First-principles data

When NiFeB2 in Amm2, orthorhombic (-1% uniaxial strain along [010]) is calculated with AM05, the density of states within about 0.2 eV of the Fermi level is 0.484 states/eV per atom, the mean Fermi velocity is 2.691 10⁵ m/s, the spin polarisation near the Fermi level is 2.17 % and the largest spin moment on one atom is 0.746 μB.

When ordered PbZr0.5Ti0.5O3 in R3m, rhombohedral is calculated with BLYP, the energy relative to the Pmm2 structure is 16.46 meV/atom.

When a two-dimensional crystal of ordered Mo0.25W0.75Se2 (on the lattice of MoW3S8) is calculated with HSEsol, the electron affinity is 3.5 eV.

When SnMoSi in P3212, trigonal (-2% biaxial strain in the (0001) plane) is calculated with GGA-PBEsol, the energy relative to the unstrained cell is 13.59 meV/atom and the mean in-plane stress, positive in tension is -7.047 GPa.

We ran LAK on In2Li3 in R-3m, rhombohedral and found that its volume is 20 Å³ per atom. When it is measured, the volume is 19.18 Å³/atom (diffraction).

We ran vdW-DF-C09 on ordered Hf0.5Zr0.5N in P-6m2, hexagonal (remark: doubtful) and found that its mean Fermi velocity is 5.814 10⁵ m/s.

We ran PET-OMAD-S (machine-learned potential) on Mo2TaSc in P2/m, monoclinic (-1% biaxial strain in the (001) plane) and found that its volume is 17 Å³ per atom.

When ordered In0.5Ga0.5P0.5As0.5 in P3m1, trigonal (+1.2% biaxial strain in the (0001) plane) is calculated with GFN1-xTB (tight binding) (remark: without LO-TO splitting), the highest zone-center phonon frequency is 317 cm⁻¹.